We ran vdW-DF-cx on CaS4SeZn4 (R3m, #160) and found that its calculated Eg is 1.6 eV.

When Sb2Se3 (antimony selenide) (P2_1/m, #11) is calculated with HLE17, the calculated Eg is 0.5 eV. Experimentally, Sb2Se3 (Pnma) has a band gap of 1.2 eV (300 K).

We ran MN15-L on Pb4P2IBr (P2/m) and found that its calculated Eg is 0.0 eV.

When C3Si2W (P3m1, #156) is calculated with DFT-LDA, the calculated Eg is 0.0 eV.

When Au2Na4PSb (Amm2, #38) is calculated with HSE06 hybrid DFT, the calculated Eg is 0.7 eV.

When In2O3 (indium oxide) (C2/m, #12) is calculated with r2SCANh, the calculated Eg is 2.4 eV. In the lab, In2O3 (Ia-3) shows a band gap of 2.95 eV (ceramic, diffuse reflectance).

When RhRu (Pmma, #51) is calculated with r2SCAN+rVV10, the calculated Eg is 0.0 eV.

We ran RS-DDH on LaTaO4 (lanthanum tantalate) (Cmc2_1, #36) and found that its calculated Eg is 5.4 eV.

When GeNiPd (P4/nmm, #129) (-1.5% biaxial strain in the (110) plane) is calculated with HSE06 hybrid DFT, the calculated Eg is 0.0 eV.

When HfZrRh2As2 (R3m) (on the lattice of HfZrRh2Sb2) is calculated with HSEsol, the calculated Eg is 0.6 eV.

We ran HSE06 hybrid DFT on V2CuC (R-3m) and found that its calculated Eg is 0.0 eV.

When β-cristobalite-type germanium dioxide (I-42d, #122) is calculated with PBEsol+D3(BJ), the calculated Eg is 4.2 eV. Experiment gives GeO2 (rutile, P42/mnm) a band gap of 4.68 eV (10 K, optical absorption).

When Si3Sn (Imm2, #44) (-1.6% uniaxial strain along [001]) is calculated with M08-HX, the calculated Eg is 2.5 eV.

We ran DFT (PBEsol) on AgKSSeZn (P-1, #2) (remark: doubtful: it relaxed to a cell whose proportions differ from the given one's by over 8%) and found that its calculated Eg is 1.5 eV.

We ran r2SCANh+SOC on CsI12Pb4Rb3 (Pm, #6) and found that its calculated Eg is 2.6 eV.

We ran evGW0@PBEsol on Ag2AsO6Ta (P-1, #2) and found that its calculated Eg is 3.5 eV.